FeMnAs (space group No. 129), biaxial ε∥ = +1.5%, (001) plane by PBEsol -> calculated band gap 0.00 eV
GeSi5 (space group No. 44), pressurized to 2 GPa by HSE06@PBE -> calculated band gap 1.07 eV
Cs2Sn4Cl5Br5 (space group Cm), +2.4% uniaxial strain along [100] by HSE06@PBE -> calculated band gap 3.88 eV
wurtzite GaN (space group No. 186), uniaxially strained by +1.2% along [1-100] by GW (G0W0@PBEsol) -> calculated band gap 3.00 eV; vs experiment: unstrained GaN (wurtzite, P63mc): band gap 3.42 eV
Al5PAs4 (space group No. 160), biaxial ε∥ = -0.5%, (0001) plane by revTPSS -> calculated band gap 1.36 eV
HfTi2Si3C6 (space group P31m) by AM05 -> calculated band gap 1.06 eV
Rh2O3(II)-type In2O3, biaxially strained by +1.5% in the (001) plane, cell otherwise fixed by PBE0@PBE -> calculated band gap 2.93 eV; vs experiment: unstrained In2O3 (bixbyite, Ia-3): band gap 2.7 eV (indirect, from optical absorption, approximate)
MoWSe4, freestanding sheet by PBEsol -> calculated band gap 1.55 eV
ZnMgSn6O8, freestanding sheet, +1% in-plane biaxial strain by r²SCAN -> calculated band gap 2.94 eV
Pb2SnSr (space group No. 123), pressurized to 1 GPa by PBEsol -> calculated band gap 0.00 eV
ScZrGa2 (space group Pmmm), +2% biaxial strain in the (001) plane, other dimensions held by PBEsol -> calculated band gap 0.00 eV
TiZrO4 (space group No. 8), biaxial ε∥ = +1.2%, (010) plane by PBEsol -> calculated band gap 2.95 eV; vs experiment: unstrained TiZrO4 (alloy, Pbcn): band gap 3.65 eV (diffuse reflectance at room temperature)
zincblende ZnS, +0.75% [001]/[110] shear strain by HSE06 -> calculated band gap 3.44 eV; vs experiment: unstrained ZnS (sphalerite, F-43m): band gap 3.7 eV (0 K)
beta-Y2Si2O7 by PBEsol -> calculated band gap 4.83 eV
MoSTe (space group R3m), at 4 GPa by HSE06@PBE -> calculated band gap 0.51 eV
SnAlCr4C2 (space group No. 187), biaxially strained by +2.4% in the (0001) plane, cell otherwise fixed by PBE -> calculated band gap 0.00 eV
Na3AuCl4 (space group I4/mmm), on the lattice of Ag3AuCl4 by PBE -> calculated band gap 0.00 eV
Hf2SiN4 (space group I-42d) by GLLB-SC -> calculated band gap 3.37 eV
ZnBeSeTe (space group No. 25), biaxial ε∥ = +2.4%, (100) plane by SCAN -> calculated band gap 1.46 eV
Ga5AlN6 (space group R3) by GW (G0W0@PBEsol) -> calculated band gap 3.57 eV
GaSc3N4 (space group No. 65) by r2SCAN0 -> calculated band gap 2.59 eV
KH2PO3Te (space group No. 8), uniaxially strained by +2.4% along [010] by r²SCAN -> calculated band gap 3.54 eV
Fe2Mn (space group No. 164), biaxial ε∥ = +1.5%, (10-10) plane by PBEsol -> calculated band gap 0.00 eV
Zn3CaS4 (space group No. 156) by HSE06@PBE -> calculated band gap 3.13 eV
cubic perovskite SnPbO3, uniaxially strained by -2% along [001] by rSCAN -> calculated band gap 2.34 eV; vs experiment: unstrained SnPbO3 (Fd-3m): band gap 2.8 eV (powder, UV-vis diffuse reflectance)
Pb2ZnF6 (space group I4/mmm), at 2.5 GPa by HSE06@PBE -> calculated band gap 5.99 eV
columbite TiO2 by HSE06 -> calculated band gap 4.12 eV; vs experiment: TiO2 (Pbcn): optical gap 3.18 eV (nanostructure, roughly, taken as an indirect gap, at an unstated temperature, by EELS and diffuse reflectance, on a nanocrystalline powder)
Pb2SO5 (space group C2/m) by PBE -> calculated band gap 3.12 eV
Ga5In2As7 (space group No. 160), biaxially strained by +2% in the (0001) plane, cell otherwise fixed by PBE -> calculated band gap 0.00 eV
SnSiO4 (space group Cmmm), +2.25% shear strain between [001] and [010] by GW (G0W0@PBE) -> calculated band gap 4.31 eV
zinc-blende AlAs (space group F-43m), +1.6% biaxial strain in the (110) plane by PBE -> calculated band gap 1.40 eV; vs experiment: unstrained AlAs (zincblende, F-43m): band gap 2.15 eV (300 K, indirect)
tetragonal ZrOS (space group P4/nmm) by PBEsol -> calculated band gap 0.60 eV